{"compound": "lonsdaleite Ge", "method": "PBE", "average volume per atom [Å^3/atom]": 23.9, "observed": "Ge (Fd-3m): volume = 22.64 Å³/atom (298 K, diffraction)"}
{"compound": "Na2CO3", "space_group": "P63/mmc", "system": "+4.5% biaxial strain in the (0001) plane, other dimensions held", "method": "WC", "remark": "doubtful", "hole effective mass m_h* harmonically averaged over directions [mₑ]": 2.434}
{"compound": "rhombohedral In2O3", "system": "+2.25% uniaxial strain along [11-20]", "method": "PBE0@PBE", "calculated electronic band gap [eV]": 3.25, "observed": "unstrained In2O3 (corundum (α), R-3c): optical gap = 3.7 eV"}
{"compound": "In3Ga2Sb3As2", "space_group": "No. 44", "method": "PET-OMAD-S (machine-learned potential)", "average volume per atom [Å^3/atom]": 29.6}
{"compound": "GePbC2", "space_group": "R3m", "method": "MS2", "DOS near E_F (about ±0.2 eV) [states/eV per atom]": 0.305, "mean Fermi velocity ⟨v_F⟩ [10⁵ m/s]": 6.679}
{"compound": "Sc3InN4", "space_group": "No. 123", "method": "PBEsol", "formation enthalpy [eV atom⁻¹]": -1.48}
{"compound": "In3GaAlSb5", "space_group": "No. 8", "system": "+1.5% biaxial strain in the (100) plane", "method": "PET-OMat-S+D3(BJ) (machine-learned potential)", "average volume per atom [Å^3/atom]": 33.1}
{"compound": "Mg3CTe", "space_group": "No. 221", "system": "-1.6% biaxial strain in the (001) plane", "method": "PET-OMat-S (machine-learned potential)", "strain energy per atom [meV/atom]": 4.047, "avg. in-plane stress (+ = tension) [GPa]": -2.301}
{"compound": "LiBiO3", "space_group": "No. 148", "method": "r²SCAN+D4", "electron band mass [mₑ]": 0.39}
{"compound": "GaAl6Sb7", "space_group": "No. 119", "method": "PET-OMat-S (machine-learned potential)", "elastic constant C44 [GPa]": 36.36, "ν_H": 0.257, "theoretical Vickers hardness (H_v, empirical model) [GPa]": 4.276, "polycrystalline P-wave velocity [km/s]": 4.508, "speed of sound (shear waves, polycrystal) [km/s]": 2.579, "elastic-constant Debye temperature T_D [K]": 273.9}
{"compound": "WTe2", "system": "two-dimensional crystal", "method": "PBE0@PBE", "calculated electronic band gap [eV]": 2.29}
{"compound": "Al6PAs3Sb2", "space_group": "P3m1", "system": "+1.6% biaxial strain in the (10-10) plane", "method": "PBE", "average volume per atom [Å^3/atom]": 25.7}
{"compound": "Al5P2As2Sb", "space_group": "Imm2", "method": "WC", "remark": "doubtful: it includes the strain energy of another functional's geometry", "formation enthalpy [eV atom⁻¹]": -0.42}
{"compound": "cotunnite (PbCl2)", "system": "+2.25% biaxial strain in the (010) plane, other dimensions held", "method": "PBE0@PBE", "calculated E_g^dir [eV]": 5.687, "observed": "unstrained PbCl2 (orthorhombic, Pnma): band gap = 4.86 eV (5 K, from n=1 and n=2 excitons, assumed hydrogenic, exciton series)"}
{"compound": "Al2O2Se", "space_group": "No. 139", "method": "r2SCAN", "DOS near E_F (about ±0.2 eV) [states/eV per atom]": 0.131}
{"compound": "C40 VSi2", "space_group": "P6222", "method": "PBEsol", "formation enthalpy [eV atom⁻¹]": -0.59, "observed": "formation enthalpy = -30 kcal/mol (298 K)"}
{"compound": "Ir2NiRhAl8", "space_group": "C222", "method": "r2SCAN", "DOS near E_F (about ±0.4 eV) [states/eV per atom]": 0.393}
{"compound": "In3AsSb2", "space_group": "No. 44", "method": "PET-OMat-S (machine-learned potential)", "remark": "without LO-TO splitting", "highest optical phonon frequency at Γ [cm^-1]": 196}
{"compound": "Lu6ZnInC2", "space_group": "P4/mmm", "method": "revPBE", "DOS near E_F (about ±0.2 eV) [states/eV per atom]": 0.674}
{"compound": "R-phase BiFeO3", "system": "+1.5% biaxial strain in the (0001) plane", "method": "PBE", "largest local magnetic moment (spin contribution) [μB]": 3.714, "strain energy per atom [meV/atom]": 4.480, "avg. in-plane stress (+ = tension) [GPa]": 3.943, "observed": "unstrained BiFeO3 (perovskite, R3c): ordered moment = 3.7 μB (for Fe, neutron diffraction)"}
{"compound": "MgPb3O4", "space_group": "No. 107", "method": "LDA+U", "calculated E_g^dir [eV]": 2.159}
{"compound": "Mo2S3Te", "system": "sheet", "method": "PBE", "conduction band minimum below the vacuum level [eV]": 3.95}
{"compound": "InGaPSb", "space_group": "No. 160", "system": "+3% uniaxial strain along [11-20], other dimensions held", "method": "PBE", "DOS near E_F (about ±0.2 eV) [states/eV per atom]": 0.154, "mean Fermi velocity ⟨v_F⟩ [10⁵ m/s]": 3.390, "strain energy per atom [meV/atom]": 5.411, "uniaxial tensile stress (negative in compression) [GPa]": 1.992}
{"compound": "fcc Ni", "system": "spins ferromagnetic", "method": "TPSS", "DOS near E_F (about ±0.4 eV) [states/eV per atom]": 1.478, "near-E_F spin polarization [%]": -70.94, "largest local magnetic moment (spin contribution) [μB]": 0.674, "observed": "Ni (fcc, Fm-3m): ordered moment = 0.6 μB (for Ni, 0 K, neutron diffraction)"}